DFT results

1. otherwise clean Si₀.₇₅Ge₀.₂₅(001)-(2×1) strained to the Si lattice constant (−1.0%), reaction H* + H* → H2(g) (recombinative desorption) at the two atoms of one dimer (Si-H and Si-H), 2.36 nm² supercell: RPBE//r2SCAN+rVV10 (remark: not checked against measurements; one random arrangement of the alloy) reaction energy with products at infinite separation 1.59 eV, reaction energy, final state = products on the surface before desorption 1.61 eV, E_des (product) -0.02 eV
2. a-Al₂O₃ with 7.2 F/nm², reaction Al* + F* + Hhfac(g) → Al(hfac)* + HF(g) at a top Al atom (originally bonded to 2 O and 2 F), 1.11 nm² supercell: r2SCAN+rVV10 (remark: not checked against measurements; one patch of a glass that a learned potential made; the surface is metastable, as it has a lower form) energy of reaction for ligand uptake -0.64 eV
3. gaseous Ir(C2H4)⁺, triplet, cation of: (ethylene)iridium: PBE0-D3(BJ)//ωB97X-D3(BJ) (remark: the singlet is spin-contaminated, so the true gap is probably about twice this) singlet energy relative to the triplet (without ZPE) 0.25 eV
4. amorphous In-Ga-Zn oxide (In:Ga:Zn = 1:3:2), O atom (neighbours Ga at 1.89 Å (which has 3 O), Zn at 1.98 Å (4 O), Zn at 2.06 Å (5 O), Zn at 2.08 Å (5 O); 2.72 Å from the defect) at an O vacancy (charge 0; the missing O was bonded to 3 Ga; nearest metals Ga at 1.4 Å, Ga at 1.6 Å, Ga at 3.3 Å, Zn at 3.3 Å and Zn at 3.3 Å): LAK with a full core hole on r2SCAN geometries (remark: such values missed their lab check; a learned potential made the glass) O K-edge XAS onset shift vs. the same atom in the defect-free structure -0.36 eV, O K-edge XAS centroid shift vs. the same atom in the defect-free structure 0.18 eV
5. surface reaction CH₃C(O)CHCCH₂_ads → CH₃CCHCCH₂_ads + O_ads on Al₃Sc(111), Al/Sc termination: rev-vdW-DF2 (remark: not checked against measurements) reaction energy relative to isolated adsorbed species, without coadsorbate interactions -1.45 eV
6. Pt(CO)₃⁺ + C₂H₄ + 2e⁻ channel in electron ionization of gas-phase Pt(C₂H₄)(CO)₃: B2GP-PLYP-D3(BJ)//ωB97X-D3(BJ) (remark: not checked against measurements) thermodynamic threshold (T = 0 K) 9.11 eV
7. gaseous ZrCpH, name: (cyclopentadienyl)hydridozirconium: ωB97M-V//ωB97X-D3(BJ) ground state multiplicity M 3
8. amorphous InGaZnO4, Ga atom (bonded to 4 O; 3.58 Å from the defect) at interstitial H (charge +1; as a hydroxyl; nearest metals Zn at 2.5 Å, Zn at 2.5 Å, In at 2.6 Å, Zn at 2.7 Å and Ga at 3.1 Å): DFT-r2SCAN (remark: such values missed their lab check; a learned potential made the glass; includes a lasting rearrangement of the glass) ⁷¹Ga quadrupole coupling C_Q (eQV_zz/h) 16.5 MHz, asymmetry η_Q of the quadrupole coupling tensor 0.60
9. gaseous hexafluorobutadiene (C4F6), C atom (bonded to 2 F and C; one of 2 alike), isolated molecule: PBEsol ΔSCF on r2SCAN+rVV10 geometries C 1s BE (vs. E_vac, one-point calibration to experiment) 295.97 eV, C 1s CLS relative to C coordinated to 4 H in an isolated CH₄ molecule 5.13 eV
10. elementary step (CH₃)₂NNH₂* + * → N(CH₃)₂* + NH₂* on Ir(111): harmonic transition-state theory on RPBE//rev-vdW-DF2 decadic logarithm of the forward rate coefficient in s⁻¹ at 200 °C 11.5, decadic logarithm of the forward rate coefficient in s⁻¹ at 300 °C 11.8, decadic logarithm of the forward rate coefficient in s⁻¹ at 400 °C 12.0, log₁₀(k_−1/s⁻¹), reverse step, per site with θ = 1 for each reacting adsorbate, T = 300 °C 4.0, log10 of the reactive sticking coefficient at 300 °C -3.1
11. CaPtAs (space group I4₁md), r2SCAN lattice parameters and atomic positions: LAK + Boltzmann transport with a constant relaxation time (remark: the same calculation in r2SCAN missed its lab check on Hall coefficients for a constant mean free path; a component's sign depends on the scattering that is assumed; so anisotropic that a polycrystal's value can lie far from the mean) 295 K ordinary Hall coeff. (low field, B along a, − for electrons, + for holes) 5.30 ×10⁻¹⁰ m³/C, low-field ordinary Hall coeff. (295 K, B ∥ c, n-type negative) -0.414 ×10⁻¹⁰ m³/C, direction-averaged ordinary low-field Hall coefficient R_H at 295 K (negative for electrons) 3.40 ×10⁻¹⁰ m³/C
12. Cl-adsorbed GaAs(110) (θ = 1.5 Cl/nm², initially adsorbate-free surface), reaction HCl(g) → Cl(surface) + 1/2 H2(g), 1.35 nm² supercell: HSE06//r2SCAN+rVV10 (remark: r2SCAN+rVV10 missed its lab check on metals) average ΔE of reaction over the coverage range from zero to the present coverage -0.49 eV
13. InAl₇N₈ (space group Cm), arsenic substitutional on aluminum, ordered alloy, Wyckoff position 2a, coordinated by 4 N at an average distance of 1.91 Å: DFT-HSE06 (remark: a charge may not be stable; the host's gap may be too narrow) acceptor level (0/-) above E_v 4.19 eV, acceptor level (0/-) below E_c 0.36 eV, double acceptor level (-/2-) above E_v 4.22 eV, double acceptor level (-/2-) below E_c 0.33 eV
14. hydrolytic cleavage of the aluminum–oxygen bond of the Al₂O₃ model compound Al(OH)F(H₂O)-OAl(OH)₂(H₂O) by H2O in an aqueous medium, hydrolysis pathway, in pure water, 3 extra water molecules treated explicitly: ωB97M-V/C-PCM//B3LYP-D4 (remark: this method missed its lab check; the change with temperature is unreliable; the metal has fewer neighbors than in many solids, so may react far more easily than its film; the metal may hold too few waters; ωB97M-V's barriers on metals are below measured ones; forms with a further bridge, which can be much lower, were left out) decadic logarithm of the Eyring–Polanyi rate per bond in s⁻¹ at 80 °C in neat water 7.3, decadic logarithm of the Eyring–Polanyi rate per bond in s⁻¹ at 160 °C in neat water 8.3
15. Heusler LiAg₂In (space group Fm-3m): DFT-r2SCAN cell length a 6.572 Å [measured: a = 6.57 Å (290 K, X-ray powder diffraction)]
16. wurtzite zinc monoxide (space group P6₃mc), V_O, BTE-RTA, T = 300 K, q = +2, n_def = 1e20 cm⁻³, carrier-phonon scattering not included: PBEsol (partly with r2SCAN force constants) + T-matrix and Boltzmann transport (remark: the same calculation in r2SCAN missed its lab check on dopants that give free carriers; the defect's scattering is probably a little low; a lower structure may have been missed; this charge state may not be the stable one) upper cutoff frequency for 50% of the cumulative phonon thermal conductivity 1.7 THz, phonon MFP Λ at κ_cum/κ_L = 50% 85 nm
17. anatase titanium(IV) oxide, lithium at an interstitial site, chemical potentials referenced to the elemental phases: r2SCAN with HSE06 band edges (remark: a lower state may be missing; not checked against measurements) formation energy ΔE_f with the Fermi level at the center of the bandgap -3.43 eV, ground-state defect charge for E_F − E_V = E_g/2 1 e
18. fluorinated (111) facet of bixbyite In₂O₃ carrying 3.4 F per square nanometre, reaction InCl2* + F* → In vacancy + InFCl2(g) at a top In atom (originally bonded to 3 O and 3 F), 1.78 nm² supercell: r2SCAN+rVV10 (remark: not checked against measurements; a state may be metastable) energy required for desorption of the etch product 6.09 eV
19. OH-terminated amorphous HfO₂ (6.7 OH nm⁻²), reaction O-H* + HfCp(NMe2)3 → O-Hf(C5H5)(NMe2)2* + HNMe2 (HfCp(NMe2)3 = (cyclopentadienyl)tris(dimethylamido)hafnium) at a full inhibitor layer of butyl(dimethylamino)dimethylsilane (bound by SiMe2(nBu)(NMe2) + H* → SiC6H15* + C2H7N; 2.5 per nm²), 1.19 nm² slab cell, gas phase at 10 Pa: transition-state theory on r2SCAN+rVV10 (remark: not checked against measurements; from a constrained structure, not a true saddle; one patch of a glass that a learned potential made; with estimated vibrations) log10 of the prefactor of the reaction from the adsorbed state in s⁻¹ at 250 °C 8.1, log10 of the first-order rate constant for reaction of the adsorbed species, in s⁻¹, at 250 °C -52.5
20. gas-phase abstraction Ni(acac)2 + Cl → Ni(CH3C(O)CHC(CH2)O)(acac) + HCl, acac: acetylacetonate: PBE0-D3(BJ)//ωB97X-D3(BJ) (remark: the same calculation in ωB97M-V missed its lab check on activation energies; a ground state's spin is unsure) enthalpy change from separated reactants to the quartet-path TS at 298 K -38.1 kJ/mol
21. Al in place of one Si atom 1.4 Å below the Si-terminated MnP-type RhSi(011) surface, axes b < a < c: rev-vdW-DF2 (remark: this method missed its lab check on pure metals) substitution energy E_sub (Al on the Si site, elemental solid reference states) 0.34 eV, segregation energy relative to the equivalent site 4.2 Å below the surface (negative if this site is favored) 0.12 eV
22. an antiparallel bilayer of ZrSe2 sliding from AbC AcB to AbC BaC stacking, under a vertical pressure of 1 GPa, sites lettered from the bottom, anions in capitals: optB86b-vdW (remark: not checked against measurements; sensitive to the choice of valence shells) interlayer slip barrier 19.03 meV per unit cell, lateral sliding barrier divided by the in-plane cell area 1.552 meV Å⁻², τ_max for interlayer sliding 358 MPa
23. gas-phase reaction MoOCl → MoO + Cl: a collision-limit estimate on ωB97M(2)//PBE0-D3(BJ) with Lindemann falloff (remark: not checked against measurements) lg(k_upper / s⁻¹) at 300 °C, 100 Pa of N₂ -32.7
24. amorphous Si3N4 with 4.3 NH2 and 4.3 NH per nm², reaction [C5H9O2]* + Mo(CO)6 → [C5H9O2]Mo(CO)5* + CO at a full inhibitor layer of pivalic acid (bound by tBuCOOH + NH2* → C5H9O2* + NH3; 3.4 per nm²), 1.16 nm² cell, gas at 10 Pa: transition-state theory on rev-vdW-DF2//r2SCAN+rVV10 (remark: not checked against measurements; from a constrained structure, not a true saddle; its edge-sharing tetrahedra may be unusually reactive; one patch of a glass that a learned potential made; the slab has a lower form; with estimated vibrations) log10(net TOF / s⁻¹) at 150 °C, without competing reactions -20.0, log10(net TOF / s⁻¹) at 250 °C, without competing reactions -16.3, log10(net TOF / s⁻¹) at 350 °C, without competing reactions -13.7
25. tantalum(IV) carbide (TaC) (space group Fm-3m), Cl at a vacancy trap on the Ta sublattice, Cl next to 5 Ta and 9 C, host C displaced off the lattice sites, including the vacancy's formation, Cl taken from HCl with release of H2, removed Ta referred to the pure element: DFT-r2SCAN (remark: not checked against measurements) energy of solution ΔE_sol (ZPE not included) 8.04 eV, dissolution energy including zero-point vibrational energy 8.04 eV
26. an extra La atom in hydrogenated amorphous silicon, with 10% H, charge +1, mean over cells: HSE06 on r2SCAN geometries (remark: not checked against measurements; a learned potential made the glass; a saddle is unconfirmed; a lower path may be missing; may be too low, as a lower state was found) ΔE‡ for 10 Å migration from the lowest-energy site 2.71 eV
27. InGaZnO4 (R3m) with Sn on 11.1% of the In sites (1.4×10²¹ cm⁻³), crystal with Ga and Zn in separate layers, periodic array of neutral dopants, at the undoped r2SCAN lattice, no spin-orbit coupling: DFT-r2SCAN (remark: not checked against measurements) electron–dopant scattering potential (rms matrix element × cell volume) for states 0.73 Å⁻¹ apart and 1.51 eV from the band edge 28 eV Å³
28. bare (110) face of RuAl, intact adsorbed H2O2, coverage = 1.00/nm2: r2SCAN on r2SCAN+rVV10 geometries (remark: at best metastable, as a reacted form is lower) work function after adsorption 4.77 eV
29. the first transition state in the aqueous cleavage of the Si-O bond of Si(OH)3-OSiF3 (a cluster model of SiO2) by HF, 3 further explicit waters, etchant at 1 mol/L, associative path; at this point: Si-F forms and 2 H transfers: B3LYP-D4/C-PCM r(Si–O_leaving) 1.677 Å, magnitude of the imaginary vibrational frequency 170 1/cm, Si-F distance (forming bond) 2.290 Å, ∠(incoming group···central atom–leaving group) 179 degrees
30. gaseous Al(OH)3, name: trihydroxoaluminium: ωB97M-V//ωB97X-D3(BJ) (remark: not checked against measurements; the ion is at best metastable) adiabatic EA -0.07 eV, vertical electron detachment energy of the anion 0.83 eV
31. process GeF₂Cl₂(g) + e⁻ → GeF₂Cl(g) + Cl⁺(g) + 2e⁻: ωB97M-V//ωB97X-D3(BJ) (remark: not checked against measurements) thermodynamic threshold (T = 0 K) 16.89 eV
32. reaction MoO2Cl2* + SiH3* → MoO2Cl* + SiH3Cl* on Si-terminated hexagonal MoSi2(10-11): harmonic transition-state theory on r2SCAN+rVV10//rev-vdW-DF2 (remark: the same calculation in rev-vdW-DF2 missed its lab check on barriers; further bonds break past the saddle) common logarithm of the rate constant of the forward reaction in s⁻¹ per site, at 200 °C and unit coverages -0.8, common logarithm of the rate constant of the forward reaction in s⁻¹ per site, at 300 °C and unit coverages 1.5, common logarithm of the rate constant of the forward reaction in s⁻¹ per site, at 400 °C and unit coverages 3.2, log₁₀(k_−1/s⁻¹), reverse step, per site with θ = 1 for each reacting adsorbate, T = 300 °C 6.6